Computed values

Q: What does DFT-PBEsol give for ZnLiPTe4 (I-4)?
A: The conduction-band effective mass is 0.67 m₀.

Measurements on ZrI4 (P2/c) find a density of 4.793 g/cm³ (monoclinic).
Task: estimate the PBE+D3(BJ) result for ZrI4 (P2/c).
Answer: density 4.997 g/cc, mean nearest-neighbor separation 2.779 Å, lattice parameter a 7.167 Å, cell parameter along the b axis 8.348 Å, c 7.013 Å and angle between the a and c axes of the conventional cell 108.4 °

Q: What does DFT-PBE give for AlTa (P4/mmm)?
A: The average volume per atom is 16.8 A^3/atom.

Q: What does GW (G0W0@PBE) give for ordered Cd0.5Zn0.5F2 (Cmmm) (under 3 GPa)?
A: The theoretical minimum direct band gap is 6.146 eV.

Experimentally, SnF2 (P212121) has a volume of 18.11 Å³/atom (diffraction).
Q: What does DFT-PBE give for SnF2 (Fm-3m)?
A: The average volume per atom is 17.1 A^3/atom.

In experiments on Na (Im-3m), the volume is 37.98 Å³/atom (78 K, diffraction).
Q: What does AM05 give for Na (Im-3m)?
A: The average volume per atom is 37.4 A^3/atom.

Q: What does DFT-PBE give for Zr3Nb2C5 (I4/mmm)?
A: The average volume per atom is 12.3 A^3/atom.

Q: What does DFT-r2SCAN give for Fe3Al (Fm-3m) (at 2.5 GPa) (remark: doubtful)?
A: The average volume per atom is 11.8 A^3/atom.

Task: estimate the PET-OMAD-S (machine-learned potential) result for CaMg2PBi (P3m1) (remark: without LO-TO splitting).
Answer: highest phonon wavenumber at q = 0 (without LO–TO splitting) 286 cm⁻¹

Task: estimate the DFT-PBEsol result for CrP2 (P6/mmm) (remark: not the ground state).
Answer: elastic stiffness c33 117.0 GPa, elastic stiffness c44 -72.50 GPa, maximum spin magnetic moment on a single atom 1.997 μB, direction-averaged Drude plasma frequency 7.803 eV, bare in-plane plasma frequency ωp,ab 7.518 eV and free-carrier plasma energy in the c direction 8.343 eV

Task: estimate the SevenNet-0 (machine-learned potential) result for La2AlNiO6 (P4/mmm) (-0.5% biaxial strain in the (001) plane).
Answer: average volume per atom 11.3 A^3/atom

Q: What does PBE0@PBE give for Li2TaNbO6 (R3) (+2.4% biaxial strain in the (0001) plane, other dimensions held)?
A: The theoretical bandgap is 6.70 eV.